Calculated properties

Task: estimate the HSE06 result for CuAlS2 (P3m1).
Answer: calculated electronic band gap 2.3 eV
Measurements on CuAlS2 (I-42d) find a band gap of 3.49 eV (300 K, optical).

Task: estimate the r2SCAN result for Sr2GeTcO6 (Fm-3m).
Answer: magnetic moment per atom 0.0 μB/atom